Simulation summary

Q: What does PBEsol+D3 give for neutral sulfur on the selenium site in SnCdCu2S3Se in Cm (supercell of 32 atoms)?
A: The theoretical max. energy gap near E_F is 0.347 eV and the theoretical gap between the highest occupied and lowest unoccupied levels is 0.058 eV.

Q: What does DFT-LDA give for AlPSe3 in C2/m?
A: The theoretical max. energy gap near E_F is 0.530 eV and the theoretical gap between the highest occupied and lowest unoccupied levels is 0.530 eV.

Task: estimate the HSE06 hybrid DFT result for a neutral Se vacancy (site 4 of 6) in BaGa2SiSe6 in P1 (30-atom cell).
Answer: theoretical max. energy gap near E_F 2.902 eV and theoretical gap between the highest occupied and lowest unoccupied levels 2.902 eV
In the lab, undoped BaGa2SiSe6 (trigonal, R3) shows a band gap of 2.88 eV.

Task: estimate the DD-RSH-CAM result for LiHAlPO5 in P-1.
Answer: theoretical max. energy gap near E_F 10.73 eV and theoretical gap between the highest occupied and lowest unoccupied levels 10.73 eV

Task: estimate the HSE06 hybrid DFT result for substitutional fluorine on the oxygen site (site 2 of 4) in cupric selenate (CuSeO4) in P-1 (1 in every 24 substituted) (remark: doubtful).
Answer: theoretical max. energy gap near E_F 2.110 eV

Task: estimate the DD-RSH-CAM result for SrCrO4 in I41/a.
Answer: theoretical max. energy gap near E_F 5.939 eV and theoretical gap between the highest occupied and lowest unoccupied levels 5.939 eV
Experimentally, SrCrO4 (P21/c) has a band gap of 2.44 eV.

Q: What does PBEsol+D3 give for a sheet of Sn3S4Se2?
A: The theoretical max. energy gap near E_F is 0.979 eV and the theoretical gap between the highest occupied and lowest unoccupied levels is 0.979 eV.

Q: What does DFT (PBEsol) give for substitutional zirconium on the titanium site in Ruddlesden–Popper Ti2Sr3O7 (1 in every 8 substituted)?
A: The theoretical max. energy gap near E_F is 1.942 eV and the theoretical gap between the highest occupied and lowest unoccupied levels is 1.942 eV.
In the lab, undoped Ti2Sr3O7 (I4/mmm) shows a band gap of 3.14 eV (powder, UV-visible diffuse reflectance).